{"compound": "rutile SnO₂", "method": "r2SCAN", "r2SCAN-BTE κl ∥ a at 300 K [W m-1 K-1]": 39.25, "lattice contribution to the thermal conductivity along b at 300 K (Boltzmann transport, r2SCAN meta-GGA) [W m-1 K-1]": 39.25, "c-axis κ_lat at 300 K from first-principles Boltzmann transport (r²SCAN) [W m-1 K-1]": 59.83, "Λ at κ_cum/κL = 0.5 (r2SCAN phonon BTE, 300 K) [nm]": 80.5, "direction-averaged phonon thermal conductivity of the isotopically pure crystal at 300 K from the Boltzmann transport equation with r2SCAN [W m-1 K-1]": 48.73, "4ph scattering rate Γ_4ph normalised by the total rate for heat-carrying modes at 300 K (BTE with r2SCAN force constants) [%]": 3.8, "experiment": "thermal conductivity 55 W/(m K) (rutile, in the basal plane), thermal conductivity 98 W/(m K) (along c, 300 K)"}
{"compound": "BiAlTeO6", "space_group": "P312", "method": "r2SCAN", "r2SCAN-BTE κl ∥ a at 300 K [W m-1 K-1]": 7.42, "lattice contribution to the thermal conductivity along b at 300 K (Boltzmann transport, r2SCAN meta-GGA) [W m-1 K-1]": 7.42, "c-axis κ_lat at 300 K from first-principles Boltzmann transport (r²SCAN) [W m-1 K-1]": 5.35, "Λ at κ_cum/κL = 0.5 (r2SCAN phonon BTE, 300 K) [nm]": 22.4, "direction-averaged phonon thermal conductivity of the isotopically pure crystal at 300 K from the Boltzmann transport equation with r2SCAN [W m-1 K-1]": 6.76, "4ph scattering rate Γ_4ph normalised by the total rate for heat-carrying modes at 300 K (BTE with r2SCAN force constants) [%]": 6.5}
{"compound": "Be1 Sb2 Sn1", "space_group": "I-42d", "method": "r2SCAN+rVV10", "r2SCAN-BTE κl ∥ a at 300 K [W m-1 K-1]": 21.05, "lattice contribution to the thermal conductivity along b at 300 K (Boltzmann transport, r2SCAN meta-GGA) [W m-1 K-1]": 21.05, "c-axis κ_lat at 300 K from first-principles Boltzmann transport (r²SCAN) [W m-1 K-1]": 18.41, "Λ at κ_cum/κL = 0.5 (r2SCAN phonon BTE, 300 K) [nm]": 663.9, "direction-averaged phonon thermal conductivity of the isotopically pure crystal at 300 K from the Boltzmann transport equation with r2SCAN [W m-1 K-1]": 20.73, "four-phonon contribution to the total scattering rate of heat-carrying phonons at 300 K (dispersion-corrected r2SCAN) [%]": 7.5}
{"compound": "zinc-blende ZnS", "space_group": "F-43m", "method": "r2SCAN", "r2SCAN-BTE κl ∥ a at 300 K [W m-1 K-1]": 36.04, "lattice contribution to the thermal conductivity along b at 300 K (Boltzmann transport, r2SCAN meta-GGA) [W m-1 K-1]": 36.04, "c-axis κ_lat at 300 K from first-principles Boltzmann transport (r²SCAN) [W m-1 K-1]": 36.04, "Λ at κ_cum/κL = 0.5 (r2SCAN phonon BTE, 300 K) [nm]": 291.9, "direction-averaged phonon thermal conductivity of the isotopically pure crystal at 300 K from the Boltzmann transport equation with r2SCAN [W m-1 K-1]": 40.55, "4ph scattering rate Γ_4ph normalised by the total rate for heat-carrying modes at 300 K (BTE with r2SCAN force constants) [%]": 18.7, "experiment": "thermal conductivity 0.27 W/(cm K), or 27 W/(m K) (cubic, 300 K), thermal conductivity 26.4 W/(m K) (zincblende, 273 K, natural mineral)"}
{"compound": "Ca1 Gd4 O7", "space_group": "P-1", "method": "r2SCAN", "remark": "without scattering by spins", "r2SCAN-BTE κl ∥ a at 300 K [W m-1 K-1]": 3.23, "lattice contribution to the thermal conductivity along b at 300 K (Boltzmann transport, r2SCAN meta-GGA) [W m-1 K-1]": 2.61, "c-axis κ_lat at 300 K from first-principles Boltzmann transport (r²SCAN) [W m-1 K-1]": 2.29, "direction-averaged phonon thermal conductivity of the isotopically pure crystal at 300 K from the Boltzmann transport equation with r2SCAN [W m-1 K-1]": 2.71, "largest eigenvalue of κ_lat (r2SCAN, phonon BTE, T = 300 K) [W m-1 K-1]": 3.24}
{"compound": "Rh2O3(II)-type Al₂O₃", "method": "r2SCAN+rVV10", "r2SCAN-BTE κl ∥ a at 300 K [W m-1 K-1]": 20.87, "lattice contribution to the thermal conductivity along b at 300 K (Boltzmann transport, r2SCAN meta-GGA) [W m-1 K-1]": 25.01, "c-axis κ_lat at 300 K from first-principles Boltzmann transport (r²SCAN) [W m-1 K-1]": 21.35, "Λ at κ_cum/κL = 0.5 (r2SCAN phonon BTE, 300 K) [nm]": 32.0, "direction-averaged phonon thermal conductivity of the isotopically pure crystal at 300 K from the Boltzmann transport equation with r2SCAN [W m-1 K-1]": 22.46, "4ph scattering rate Γ_4ph normalised by the total rate for heat-carrying modes at 300 K (BTE with r2SCAN force constants) [%]": 2.8, "experiment": "Al2O3 (R-3c): thermal conductivity 36.3 W/(m K) (in the basal plane, 295 K, beam-offset frequency-domain thermoreflectance); Al2O3 (sapphire, R-3c): thermal conductivity 40 W/(m K) (single crystal, along c, 298 K)"}
{"compound": "Cd1 Ge2 Mg1 P4", "space_group": "I-4", "method": "r2SCAN+rVV10", "r2SCAN-BTE κl ∥ a at 300 K [W m-1 K-1]": 13.90, "lattice contribution to the thermal conductivity along b at 300 K (Boltzmann transport, r2SCAN meta-GGA) [W m-1 K-1]": 13.90, "c-axis κ_lat at 300 K from first-principles Boltzmann transport (r²SCAN) [W m-1 K-1]": 12.83, "Λ at κ_cum/κL = 0.5 (r2SCAN phonon BTE, 300 K) [nm]": 291.1, "direction-averaged phonon thermal conductivity of the isotopically pure crystal at 300 K from the Boltzmann transport equation with r2SCAN [W m-1 K-1]": 14.21, "4ph scattering rate Γ_4ph normalised by the total rate for heat-carrying modes at 300 K (BTE with r2SCAN force constants) [%]": 9.0}
{"compound": "boron subarsenide (B₆As)", "method": "r2SCAN", "r2SCAN-BTE κl ∥ a at 300 K [W m-1 K-1]": 147.90, "lattice contribution to the thermal conductivity along b at 300 K (Boltzmann transport, r2SCAN meta-GGA) [W m-1 K-1]": 147.90, "c-axis κ_lat at 300 K from first-principles Boltzmann transport (r²SCAN) [W m-1 K-1]": 121.77, "Λ at κ_cum/κL = 0.5 (r2SCAN phonon BTE, 300 K) [nm]": 546.3, "direction-averaged phonon thermal conductivity of the isotopically pure crystal at 300 K from the Boltzmann transport equation with r2SCAN [W m-1 K-1]": 150.35, "4ph scattering rate Γ_4ph normalised by the total rate for heat-carrying modes at 300 K (BTE with r2SCAN force constants) [%]": 1.0, "experiment": "thermal conductivity 1.2 W/(cm K) (rhombohedral), thermal conductivity 1.2 W/(cm K) (single crystal, 298 K)"}
{"compound": "BiMoO4", "space_group": "Cmcm", "method": "r2SCAN", "remark": "without scattering by electrons; metallic, and in good metals electrons carry most of the heat; the lattice part leaves out scattering by electrons, so may be too high", "r2SCAN-BTE κl ∥ a at 300 K [W m-1 K-1]": 7.17, "lattice contribution to the thermal conductivity along b at 300 K (Boltzmann transport, r2SCAN meta-GGA) [W m-1 K-1]": 2.46, "c-axis κ_lat at 300 K from first-principles Boltzmann transport (r²SCAN) [W m-1 K-1]": 3.25, "direction-averaged phonon thermal conductivity of the isotopically pure crystal at 300 K from the Boltzmann transport equation with r2SCAN [W m-1 K-1]": 4.32, "largest eigenvalue of κ_lat (r2SCAN, phonon BTE, T = 300 K) [W m-1 K-1]": 7.17}
{"compound": "Si2ON2", "space_group": "Cmc21", "method": "r2SCAN", "r2SCAN-BTE κl ∥ a at 300 K [W m-1 K-1]": 76.42, "lattice contribution to the thermal conductivity along b at 300 K (Boltzmann transport, r2SCAN meta-GGA) [W m-1 K-1]": 97.27, "c-axis κ_lat at 300 K from first-principles Boltzmann transport (r²SCAN) [W m-1 K-1]": 99.05, "Λ at κ_cum/κL = 0.5 (r2SCAN phonon BTE, 300 K) [nm]": 215.5, "direction-averaged phonon thermal conductivity of the isotopically pure crystal at 300 K from the Boltzmann transport equation with r2SCAN [W m-1 K-1]": 92.39, "4ph scattering rate Γ_4ph normalised by the total rate for heat-carrying modes at 300 K (BTE with r2SCAN force constants) [%]": 5.6}
{"compound": "Ga2 Mg2 Se5", "space_group": "P-3m1", "method": "r2SCAN+rVV10", "r2SCAN-BTE κl ∥ a at 300 K [W m-1 K-1]": 7.49, "lattice contribution to the thermal conductivity along b at 300 K (Boltzmann transport, r2SCAN meta-GGA) [W m-1 K-1]": 7.49, "c-axis κ_lat at 300 K from first-principles Boltzmann transport (r²SCAN) [W m-1 K-1]": 1.00, "Λ at κ_cum/κL = 0.5 (r2SCAN phonon BTE, 300 K) [nm]": 31.0, "direction-averaged phonon thermal conductivity of the isotopically pure crystal at 300 K from the Boltzmann transport equation with r2SCAN [W m-1 K-1]": 5.46, "4ph scattering rate Γ_4ph normalised by the total rate for heat-carrying modes at 300 K (BTE with r2SCAN force constants) [%]": 8.3}
{"compound": "La6 O12 W1", "space_group": "R-3", "method": "r2SCAN", "r2SCAN-BTE κl ∥ a at 300 K [W m-1 K-1]": 3.25, "lattice contribution to the thermal conductivity along b at 300 K (Boltzmann transport, r2SCAN meta-GGA) [W m-1 K-1]": 3.25, "c-axis κ_lat at 300 K from first-principles Boltzmann transport (r²SCAN) [W m-1 K-1]": 4.01, "Λ at κ_cum/κL = 0.5 (r2SCAN phonon BTE, 300 K) [nm]": 31.1, "direction-averaged phonon thermal conductivity of the isotopically pure crystal at 300 K from the Boltzmann transport equation with r2SCAN [W m-1 K-1]": 3.51, "4ph scattering rate Γ_4ph normalised by the total rate for heat-carrying modes at 300 K (BTE with r2SCAN force constants) [%]": 5.0}